{"formula": "AgAlSe2", "sg": "P-4m2, no. 115", "xc": "HSEsol", "strong-absorption edge at α = 10 × 10⁴ cm⁻¹ [eV]": 3.582, "589 nm reflectivity [%]": 19.70, "n at 589 nm": 2.593, "imaginary part of the refractive index at 589 nm": 0.091, "n at 193 nm": 2.538, "imaginary part of the refractive index at 193 nm": 1.621, "expt.": "AgAlSe2 (chalcopyrite, I-42d): refractive index 2.47"}
{"formula": "GeO8SnZn4", "sg": "C2/m, no. 12", "xc": "HSE06", "strong-absorption edge at α = 10 × 10⁴ cm⁻¹ [eV]": 4.993, "589 nm reflectivity [%]": 9.182, "n at 589 nm": 1.869, "imaginary part of the refractive index at 589 nm": 0.000, "n at 193 nm": 2.040, "imaginary part of the refractive index at 193 nm": 0.287}
{"formula": "AgBC4N4", "sg": "P-43m, no. 215", "case": "+0.8% equibiaxial strain in (001)", "xc": "HSE06", "strong-absorption edge at α = 10 × 10⁴ cm⁻¹ [eV]": 6.124, "589 nm reflectivity [%]": 4.623, "n at 589 nm": 1.548, "imaginary part of the refractive index at 589 nm": 0.000, "n at 193 nm": 1.891, "imaginary part of the refractive index at 193 nm": 0.462}
{"formula": "SnSi5N8", "sg": "Pm", "xc": "evGW@r2SCAN", "strong-absorption edge at α = 10 × 10⁴ cm⁻¹ [eV]": 6.479, "589 nm reflectivity [%]": 10.29, "n at 589 nm": 1.944, "imaginary part of the refractive index at 589 nm": 0.000, "n at 193 nm": 2.340, "imaginary part of the refractive index at 193 nm": 0.141}
{"formula": "AsB4BiSb2", "sg": "Amm2, no. 38", "case": "-1.6% equibiaxial strain in (001)", "xc": "LAK", "strong-absorption edge at α = 10 × 10⁴ cm⁻¹ [eV]": 2.991, "589 nm reflectivity [%]": 31.06, "n at 589 nm": 3.517, "imaginary part of the refractive index at 589 nm": 0.046, "n at 193 nm": 2.185, "imaginary part of the refractive index at 193 nm": 3.161}
{"formula": "S3Sb2", "sg": "R-3c, no. 167", "xc": "r2SCAN", "strong-absorption edge at α = 10 × 10⁴ cm⁻¹ [eV]": 1.948, "589 nm reflectivity [%]": 37.23, "n at 589 nm": 4.039, "imaginary part of the refractive index at 589 nm": 0.587, "n at 193 nm": 1.220, "imaginary part of the refractive index at 193 nm": 1.550, "expt.": "S3Sb2 (Pnma): refractive index 3.308 (at 1550 nm, crystalline state, ellipsometry)"}
{"formula": "Ti4Rh4Bi3As", "sg": "P-43m", "xc": "r2SCAN", "strong-absorption edge at α = 10 × 10⁴ cm⁻¹ [eV]": 1.676, "589 nm reflectivity [%]": 60.08, "n at 589 nm": 6.159, "imaginary part of the refractive index at 589 nm": 3.234, "imaginary part of the refractive index at 193 nm": 2.198}
{"formula": "AlB5N4P2", "sg": "R3, no. 146", "xc": "HSE06", "strong-absorption edge at α = 10 × 10⁴ cm⁻¹ [eV]": 4.230, "589 nm reflectivity [%]": 19.71, "n at 589 nm": 2.597, "imaginary part of the refractive index at 589 nm": 0.000, "n at 193 nm": 2.930, "imaginary part of the refractive index at 193 nm": 1.470}
{"formula": "Be2S3Zn", "sg": "Cc, no. 9", "xc": "LC-ωPBE", "strong-absorption edge at α = 10 × 10⁴ cm⁻¹ [eV]": 10.22, "589 nm reflectivity [%]": 9.866, "n at 589 nm": 1.916, "imaginary part of the refractive index at 589 nm": 0.000, "n at 193 nm": 2.102, "imaginary part of the refractive index at 193 nm": 0.000}
{"formula": "NiO6Ta2", "sg": "P-421m, no. 113", "xc": "PBE0", "strong-absorption edge at α = 10 × 10⁴ cm⁻¹ [eV]": 5.528, "589 nm reflectivity [%]": 12.72, "n at 589 nm": 2.109, "imaginary part of the refractive index at 589 nm": 0.000, "n at 193 nm": 2.751, "imaginary part of the refractive index at 193 nm": 0.292}
{"formula": "Ag3AsK3Sb", "sg": "R3m, no. 160", "xc": "PBEsol", "strong-absorption edge at α = 10 × 10⁴ cm⁻¹ [eV]": 1.621, "589 nm reflectivity [%]": 45.54, "n at 589 nm": 4.443, "imaginary part of the refractive index at 589 nm": 1.735, "n at 193 nm": 1.145, "imaginary part of the refractive index at 193 nm": 1.176}
{"formula": "Al2PSb", "sg": "I-42d, no. 122", "case": "at p = 1 GPa", "xc": "r2SCAN", "strong-absorption edge at α = 10 × 10⁴ cm⁻¹ [eV]": 2.672, "589 nm reflectivity [%]": 30.43, "n at 589 nm": 3.450, "imaginary part of the refractive index at 589 nm": 0.185, "n at 193 nm": 1.300, "imaginary part of the refractive index at 193 nm": 2.540}
{"formula": "CdCs2HSb", "sg": "P21/m, no. 11", "case": "lattice parameters set to Cs2CdAsH values", "xc": "HSE06", "strong-absorption edge at α = 10 × 10⁴ cm⁻¹ [eV]": 2.218, "589 nm reflectivity [%]": 26.78, "n at 589 nm": 3.132, "imaginary part of the refractive index at 589 nm": 0.187, "n at 193 nm": 1.636, "imaginary part of the refractive index at 193 nm": 1.244}
{"formula": "O6S2Ti", "sg": "P-3m1, no. 164", "case": "lattice parameters set to ZrS2O6 values", "xc": "rev-vdW-DF2", "strong-absorption edge at α = 10 × 10⁴ cm⁻¹ [eV]": 2.502, "589 nm reflectivity [%]": 20.82, "n at 589 nm": 2.674, "imaginary part of the refractive index at 589 nm": 0.094, "n at 193 nm": 1.524, "imaginary part of the refractive index at 193 nm": 0.600}
{"formula": "γ-Ge3N4", "case": "-1.6% equibiaxial strain in (110)", "xc": "r2SCAN50", "strong-absorption edge at α = 10 × 10⁴ cm⁻¹ [eV]": 7.667, "589 nm reflectivity [%]": 13.08, "n at 589 nm": 2.133, "imaginary part of the refractive index at 589 nm": 0.000, "n at 193 nm": 2.433, "imaginary part of the refractive index at 193 nm": 0.001, "expt.": "unstrained Ge3N4 (Fd-3m): refractive index 2.4 (Brillouin scattering combined with laser ultrasonics)"}
{"formula": "FeLu3O6", "sg": "Cmc21, no. 36", "case": "lattice parameters set to La3FeO6 values", "xc": "HSE06", "remark": "doubtful: a control may not isolate what it is meant to, or may not be quite as described", "strong-absorption edge at α = 10 × 10⁴ cm⁻¹ [eV]": 5.075}
{"formula": "Ag2GeMgSe4", "sg": "Fmm2, no. 42", "xc": "PBEsol", "strong-absorption edge at α = 10 × 10⁴ cm⁻¹ [eV]": 1.430, "589 nm reflectivity [%]": 24.34, "n at 589 nm": 2.739, "imaginary part of the refractive index at 589 nm": 0.707, "n at 193 nm": 2.044, "imaginary part of the refractive index at 193 nm": 1.957}
{"formula": "LaAlSe2", "sg": "Cm", "case": "at 3 GPa", "xc": "PBEsol", "strong-absorption edge at α = 10 × 10⁴ cm⁻¹ [eV]": 1.081, "589 nm reflectivity [%]": 48.05, "n at 589 nm": 3.303, "imaginary part of the refractive index at 589 nm": 2.630, "n at 193 nm": 1.724, "imaginary part of the refractive index at 193 nm": 2.432}
{"formula": "C2Mg", "sg": "P42/mnm, no. 136", "xc": "MGGAC", "strong-absorption edge at α = 10 × 10⁴ cm⁻¹ [eV]": 5.309, "589 nm reflectivity [%]": 12.04, "n at 589 nm": 2.063, "imaginary part of the refractive index at 589 nm": 0.000, "n at 193 nm": 2.683, "imaginary part of the refractive index at 193 nm": 0.901}
{"formula": "Ca4HfO8Pt", "sg": "P2/m, no. 10", "xc": "HSE06", "strong-absorption edge at α = 10 × 10⁴ cm⁻¹ [eV]": 5.035, "589 nm reflectivity [%]": 11.75, "n at 589 nm": 2.043, "imaginary part of the refractive index at 589 nm": 0.000, "n at 193 nm": 2.249, "imaginary part of the refractive index at 193 nm": 0.793}
{"formula": "montroydite (HgO)", "sg": "Pnma, no. 62", "xc": "rev-vdW-DF2", "strong-absorption edge at α = 10 × 10⁴ cm⁻¹ [eV]": 2.462, "589 nm reflectivity [%]": 23.80, "n at 589 nm": 2.880, "imaginary part of the refractive index at 589 nm": 0.253, "n at 193 nm": 2.058, "imaginary part of the refractive index at 193 nm": 1.199, "expt.": "refractive index 2.5 (293 K)"}
{"formula": "CaH2", "sg": "P42/mnm", "xc": "HSE06", "strong-absorption edge at α = 10 × 10⁴ cm⁻¹ [eV]": 5.138, "589 nm reflectivity [%]": 7.557, "n at 589 nm": 1.758, "imaginary part of the refractive index at 589 nm": 0.000, "n at 193 nm": 1.440, "imaginary part of the refractive index at 193 nm": 0.950}
{"formula": "Bi4GeSe8Sn", "sg": "R3m, no. 160", "xc": "r2SCAN-L", "strong-absorption edge at α = 10 × 10⁴ cm⁻¹ [eV]": 1.295, "589 nm reflectivity [%]": 42.37, "n at 589 nm": 4.207, "imaginary part of the refractive index at 589 nm": 1.443, "n at 193 nm": 0.832, "imaginary part of the refractive index at 193 nm": 1.699}
{"formula": "Cs2F6Mo", "sg": "P-3m1, no. 164", "xc": "r2SCAN", "strong-absorption edge at α = 10 × 10⁴ cm⁻¹ [eV]": 5.154, "589 nm reflectivity [%]": 5.646, "n at 589 nm": 1.623, "imaginary part of the refractive index at 589 nm": 0.000, "n at 193 nm": 1.504}
{"formula": "Mg2O6TiZr", "sg": "R3, no. 146", "case": "+3% equibiaxial strain in (11-20)", "xc": "r2SCAN", "strong-absorption edge at α = 10 × 10⁴ cm⁻¹ [eV]": 4.139, "589 nm reflectivity [%]": 13.93, "n at 589 nm": 2.191, "imaginary part of the refractive index at 589 nm": 0.000, "n at 193 nm": 2.255, "imaginary part of the refractive index at 193 nm": 1.169}
{"formula": "Cs6OSe2", "sg": "P-3m1, no. 164", "case": "at p = 0.5 GPa", "xc": "DD-r2SCANH", "strong-absorption edge at α = 10 × 10⁴ cm⁻¹ [eV]": 4.157, "589 nm reflectivity [%]": 10.97, "n at 589 nm": 1.990, "imaginary part of the refractive index at 589 nm": 0.000, "n at 193 nm": 1.801, "imaginary part of the refractive index at 193 nm": 1.045}
{"formula": "InN5Sc2Y2", "sg": "Immm, no. 71", "xc": "PBEsol", "strong-absorption edge at α = 10 × 10⁴ cm⁻¹ [eV]": 1.671, "589 nm reflectivity [%]": 35.38, "n at 589 nm": 3.662, "imaginary part of the refractive index at 589 nm": 0.968, "n at 193 nm": 2.069, "imaginary part of the refractive index at 193 nm": 1.815}
{"formula": "thortveitite-type As2Mg2O7", "sg": "C2/m, no. 12", "case": "uniaxially strained by +2% along [010], zero transverse strain", "xc": "HSE06", "strong-absorption edge at α = 10 × 10⁴ cm⁻¹ [eV]": 6.463, "589 nm reflectivity [%]": 6.704, "n at 589 nm": 1.699, "imaginary part of the refractive index at 589 nm": 0.000, "n at 193 nm": 2.033, "imaginary part of the refractive index at 193 nm": 0.143}
{"formula": "AlAs3Ga4P2", "sg": "Imm2, no. 44", "xc": "HSE06", "strong-absorption edge at α = 10 × 10⁴ cm⁻¹ [eV]": 2.920, "589 nm reflectivity [%]": 29.32, "n at 589 nm": 3.362, "n at 193 nm": 1.895, "imaginary part of the refractive index at 193 nm": 2.870}
{"formula": "CaPb4Se5", "sg": "I4/m, no. 87", "case": "lattice parameters set to CaPb4S5 values", "xc": "r2SCAN", "strong-absorption edge at α = 10 × 10⁴ cm⁻¹ [eV]": 1.634, "589 nm reflectivity [%]": 44.67, "n at 589 nm": 4.853, "imaginary part of the refractive index at 589 nm": 0.911, "n at 193 nm": 1.434, "imaginary part of the refractive index at 193 nm": 2.031}
{"formula": "CO2", "sg": "P42/mnm, no. 136", "case": "at p = 4 GPa", "xc": "r2SCAN+D3(BJ)", "strong-absorption edge at α = 10 × 10⁴ cm⁻¹ [eV]": 8.187, "589 nm reflectivity [%]": 6.053, "n at 589 nm": 1.653, "imaginary part of the refractive index at 589 nm": 0.000, "n at 193 nm": 1.917, "imaginary part of the refractive index at 193 nm": 0.000, "expt.": "CO2 (cubic) at ambient pressure: refractive index 1.4 (at 589 nm, solid CO2)"}
{"formula": "LaAlHfO5", "sg": "C2/c", "xc": "HSE06", "strong-absorption edge at α = 10 × 10⁴ cm⁻¹ [eV]": 6.301, "589 nm reflectivity [%]": 10.09, "n at 589 nm": 1.931, "imaginary part of the refractive index at 589 nm": 0.000, "n at 193 nm": 2.483, "imaginary part of the refractive index at 193 nm": 0.197}